With PBEsol, we obtain for Ti4CN3 [C2/m] a volume of 9.4 A^3/atom.

With r2SCAN, we obtain for Ga5AlAs6 [Cm] (+0.5% biaxial strain in the (001) plane) a volume of 22.9 A^3/atom.

Calculations on Ca₃CdCrO₆ [R3̄c, no. 167] with PBE+U yield a volume of 12.7 A^3/atom.

Calculations on In₂GaAlAs₄ [Pmm2, no. 25] ((010) in-plane biaxial strain of +3.6%) with CHGNet 0.3.0 (machine-learned potential) yield a volume of 27.1 A^3/atom.

With AM05, we obtain for Ni₄Al₂BiSb [Pm, no. 6] (-1% axial strain in the [001] direction) a volume of 14.7 A^3/atom.

Calculations on In6PNAs4 [Pmm2] (+1.2% biaxial strain in the (001) plane) with PBE yield a volume of 26.9 A^3/atom.

With PBE, we obtain for Fe2CoPd [P2/m] a volume of 12.7 A^3/atom.

Calculations on Lu2Te3 [R-3c] with optB88-vdW (remark: doubtful: the cell isn't fully relaxed) yield a volume of 34.2 A^3/atom.

With LDA, we obtain for InAuO [P4/mmm, no. 123] a volume of 16.6 A^3/atom.

With vdW-DF-C09, we obtain for PbSnSSe [Amm2, no. 38] (-0.8% axial strain in the [100] direction) a volume of 25.8 A^3/atom.

With PBE, we obtain for ordered Sn₀.₂₅Ge₀.₇₅ [R3m, no. 160] (-1% axial strain in the [0001] direction) a volume of 27.0 A^3/atom.

With PET-MAD-S 1.6 (machine-learned potential), we obtain for ordered PbS₀.₇₅Se₀.₂₅ [R3̄m, no. 166] (-2.4% axial strain in the [0001] direction) a volume of 27.3 A^3/atom.

With PET-MAD-S 1.6+D3(BJ) (machine-learned potential), we obtain for AgCl [P6₃mc, no. 186] a volume of 26.3 A^3/atom. Experiment gives AgCl (Fm-3m) a volume of 21.33 Å³/atom (diffraction).

Calculations on BaSrTi₂O₆ [P4/mmm, no. 123] (+1.6% axial strain in the [001] direction) with PBE yield a volume of 12.7 A^3/atom.

Calculations on TiTaSi₂ [P4/mmm, no. 123] with PET-OMat-S (machine-learned potential) yield a volume of 16.8 A^3/atom.

With PET-MAD-S 1.6 (machine-learned potential), we obtain for zinc-blende PbSe a volume of 39.8 A^3/atom. In the lab, PbSe (Fm-3m) shows a volume of 28.45 Å³/atom (120 K, diffraction).

Calculations on Cd4SeTe3 [P4/mmm] with r2SCAN yield a volume of 27.0 A^3/atom.

Calculations on ordered InAs₀.₇₅Sb₀.₂₅ [Amm2, no. 38] with PBE yield a volume of 31.1 A^3/atom.

Calculations on ordered GeS₀.₂₅Se₀.₇₅ [Pm, no. 6] (pressurized to 4 GPa) with rev-vdW-DF2 yield a volume of 20.7 A^3/atom.

Calculations on BeZnSTe [Cm, no. 8] ((001) in-plane biaxial strain of -1.6%) with r2SCAN yield a volume of 20.4 A^3/atom.

With r2SCAN, we obtain for NbTi₃Si₂Ge₂ [Pmmm, no. 47] a volume of 15.6 A^3/atom.

Calculations on stannite-type Cu₂MnSnS₄ (-1.5% axial strain in the [100] direction) with PBE yield a volume of 20.7 A^3/atom.

With PET-OMAD-S+D3(BJ) (machine-learned potential), we obtain for WMoS4 [Pm] (-1% biaxial strain in the (001) plane) a volume of 16.1 A^3/atom.

With PBE, we obtain for CoAl₃ [P4/mmm, no. 123] a volume of 14.2 A^3/atom.

With MACE-MPA-0 (machine-learned potential), we obtain for WSnSi [Cmcm] a volume of 16.3 A^3/atom.

Calculations on CaSrSn₂O₆ [P4/mmm, no. 123] with PET-OMAD-S (machine-learned potential) yield a volume of 13.2 A^3/atom.

Calculations on InGaAl₂N₄ [P4̄m2, no. 115] with AM05 yield a volume of 11.9 A^3/atom.

With PBE, we obtain for CaZn₂Sb₂ [P3̄m1, no. 164] ((0001) in-plane biaxial strain of +1.5%) a volume of 26.9 A^3/atom. As measured, unstrained CaZn2Sb2 (P-3m1) has a volume of 25.50 Å³/atom (diffraction).

With PET-MAD-S 1.6 (machine-learned potential), we obtain for Ti2WC2Si [P63mc] a volume of 11.9 A^3/atom.

With LDA, we obtain for GeHfO4 [Cmmm] a volume of 10.6 A^3/atom. When GeHfO4 (I41/a) is measured, the volume is 10.34 Å³/atom (diffraction).

Calculations on C [R-3m] with GFN1-xTB (tight binding) yield a volume of 8.7 A^3/atom. Experiment gives C (Fd-3m) a volume of 5.67 Å³/atom (313 K, diffraction).

With MACE-MPA-0 (machine-learned potential), we obtain for alpha-AlH₃ ((0001) in-plane biaxial strain of -2.4%) a volume of 8.6 A^3/atom. As measured, unstrained AlH3 (Pnnm) has a volume of 9.52 Å³/atom (293 K, diffraction).